First-principles data

| Formula | Space group | Case | Functional | Remark | Result | experiment |
|---|---|---|---|---|---|---|
| rhombohedral YTaAg₂Cu₈ | R3m | -1% biaxial strain parallel to (0001) | DFT (r2SCAN) | - | lattice parameter a 4.857 angstrom; unit cell dimension c 24.41 angstrom; mass density 9.931 g/cm3; average nearest-neighbor distance 2.554 angstrom; shortest Y–neighbor distance in the first coordination shell 2.853 angstrom; distance from Y to its farthest first-shell neighbor 3.119 angstrom | - |
| rhombohedral SrSc₂TiO₆ | R3 | - | MACE-MPA-0 (machine-learned potential) | - | elastic stiffness constant C44 51.09 GPa; Poisson's ratio νH in the Hill approximation 0.306; polycrystalline longitudinal elastic wave velocity vl 7.187 km s⁻¹; S-wave velocity of the polycrystalline material 3.798 km s⁻¹; elastic-constant Debye temperature TD 542.6 K | - |
| orthorhombic Li₂BiNbO₆ | Amm2 | +1.5% uniaxial deformation along [010] | DFT (PBE) | doubtful | effective mass of electrons 0.65 m_0 | - |
| cubic CaTiO3 | Pm-3m | at 1.5 GPa | PET-OMAD-S (machine-learned potential) | - | frequency of the lowest Γ-point optical mode (negative values denote imaginary frequencies) -126.4 cm^-1 | - |
| tetragonal ordered Ge₀.₅Si₀.₅O₂ | I4̄ | -1.5% biaxial strain parallel to (110) | HSE06@PBE | - | calculated lowest direct band-gap energy E_dir 6.495 eV | - |
| Mg3As2O8 | P21/c | - | PBE0 | - | calculated energy gap 6.28 eV | - |
| tetragonal ordered Sc₀.₅In₀.₂₅Al₀.₂₅N | I4̄m2 | +1.6% biaxial strain parallel to (100) | PET-MAD-S 1.6 (machine-learned potential) | - | mean atomic volume 11.2 Å³ per atom | - |
| trigonal MgZn₂O₃ | P3m1 | P3m1 atomic arrangement with 17% mixed pairs | BLYP | - | formation energy per atom -2.08 eV per atom | - |
| Sn3Ge3N8 | Pm | -2% biaxial strain in the (001) plane | PET-OMat-S+D3(BJ) (machine-learned potential) | - | mean atomic volume 13.9 Å³ per atom | - |
| CuAu-ordered In₀.₅Ga₀.₅Sb | - | - | DFT (PBE) | - | mean atomic volume 33.6 Å³ per atom | - |
| CaFeCoO4 | Pmmn | - | PBE+U | - | max. atomic spin moment ms 4.260 μ_B | - |
| tetragonal AgLiO | P4/mmm | at 2.5 gigapascals | DFT (PBEsol) | - | electronic density of states near the Fermi level (within about 0.2 eV) 0.097 states/eV per atom | - |
| cubic ordered Cd₀.₂₅Zn₀.₇₅Se | P4̄3m | -0.8% biaxial strain parallel to (001) | Stillinger-Weber (force field) | - | ΔE vs. the undeformed cell 0.970 meV atom⁻¹; mean in-plane stress σ∥ (positive = tensile) -0.818 GPa | - |
| tetragonal dicopper antimonide (Cu₂Sb) | P4/nmm | - | LAK | doubtful: it includes the strain energy of another functional's geometry | formation energy per atom 0.06 eV per atom | formation enthalpy = -12.6 kJ/mol (298 K) |
| trigonal HfSnS₂Se₂ | P3m1 | -1% biaxial strain parallel to (0001) | optB88-vdW | - | calculated lowest direct band-gap energy E_dir 0.803 eV | - |
| orthorhombic PbHfSi₂O₈ | Imm2 | - | DFT (r2SCAN) | - | mean atomic volume 10.5 Å³ per atom | - |
| rhombohedral ordered InP₀.₅Sb₀.₅ | R3m | +1.5% uniaxial deformation along [0001] | DFT (r2SCAN) | - | lattice parameter a 4.387 angstrom; unit cell dimension c 22.03 angstrom; mass density 5.189 g/cm3; average nearest-neighbor distance 2.643 angstrom; shortest P–neighbor distance in the first coordination shell 2.575 angstrom; distance from P to its farthest first-shell neighbor 2.652 angstrom | - |
| HfVO4 | Pc | - | DFT (PBEsol) | - | lattice parameter a 4.884 angstrom; cell parameter along the b axis 4.852 angstrom; unit cell dimension c 5.286 angstrom; mass density 7.830 g/cm3; average nearest-neighbor distance 1.897 angstrom; cell angle beta (conventional cell) 96.49 degrees | - |
| tetragonal Cs₂MgH₂F₂ | I4/mmm | - | DFT (LDA) | - | mean atomic volume 17.6 Å³ per atom | - |
| VGeSn | Fdd2 | - | DFT (PBEsol) | - | spin polarisation in the vicinity of the Fermi level 32.58 %; max. atomic spin moment ms 0.706 μ_B | - |
| rhombohedral NbSiC₂ | R3m | - | PET-MAD-S 1.6 (machine-learned potential) | - | elastic stiffness constant C44 66.71 GPa; Poisson's ratio νH in the Hill approximation 0.289; polycrystalline longitudinal elastic wave velocity vl 8.108 km s⁻¹; S-wave velocity of the polycrystalline material 4.416 km s⁻¹; elastic-constant Debye temperature TD 637.2 K | - |
| Sb₂SeTe₂ | - | freestanding sheet, both in-plane lattice constants changed by +1.5% | DFT (PBE) | doubtful | CBM depth below vacuum 4.81 eV | - |
| monoclinic W₃Ru₃P₂ | Pm | - | DFT (PBEsol) | - | mass density 13.43 g/cm3; average nearest-neighbor distance 2.433 angstrom; lattice parameter a 5.074 angstrom; cell parameter along the b axis 2.965 angstrom; unit cell dimension c 7.536 angstrom; cell angle beta (conventional cell) 90.53 degrees | - |
| trigonal AlBNP | P3m1 | -2% biaxial strain parallel to (0001) | DFT (PBE) | - | effective mass of electrons 0.42 m_0 | - |
| rhombohedral Ga₇N₆As | R3m | - | PET-OMAD-S (machine-learned potential) | - | bulk modulus 147 GPa | - |
| cuprite dicopper oxide | - | -2% uniaxial deformation along [110] | DFT (PBEsol) | - | mean atomic volume 12.8 Å³ per atom | unstrained Cu2O (Pn-3m): volume = 12.97 Å³/atom (diffraction) |
| hexagonal NbWTe₄ | P6̄m2 | - | r2SCAN+rVV10 | - | electronic density of states near the Fermi level (within about 0.2 eV) 0.503 states/eV per atom | - |
| trigonal Au₂PbSnO₄ | P3̄m1 | at 2.5 gigapascals | DFT (PBE) | - | lattice parameter a 3.550 angstrom; unit cell dimension c 12.55 angstrom; mass density 9.507 g/cm3; average nearest-neighbor distance 2.094 angstrom; shortest Au–neighbor distance in the first coordination shell 1.992 angstrom; distance from Au to its farthest first-shell neighbor 2.060 angstrom | - |
| MgZn5O6 | Cm | +2.4% biaxial strain in the (001) plane, other dimensions held | vdW-DF-cx | - | hole effective mass (harmonic mean over directions) 0.578 m_0; ΔE vs. the undeformed cell 12.61 meV atom⁻¹; mean in-plane stress σ∥ (positive = tensile) 6.648 GPa | - |
| monoclinic WCrB₈ | C2/m | -3% biaxial strain parallel to (100) | DFT (PBE) | - | mean atomic volume 7.7 Å³ per atom | - |
| HfPtSe4 | P2/m | +1.2% biaxial strain in the (100) plane | SevenNet-0+D3(BJ) (machine-learned potential) | - | ΔE vs. the undeformed cell 1.579 meV atom⁻¹; mean in-plane stress σ∥ (positive = tensile) 0.966 GPa | - |
| trigonal ordered Mg₀.₂₅Zn₀.₇₅O | P3m1 | +1% biaxial strain parallel to (0001) | DFT (PBEsol) | - | frequency of the lowest Γ-point optical mode (negative values denote imaginary frequencies) 75.58 cm^-1 | - |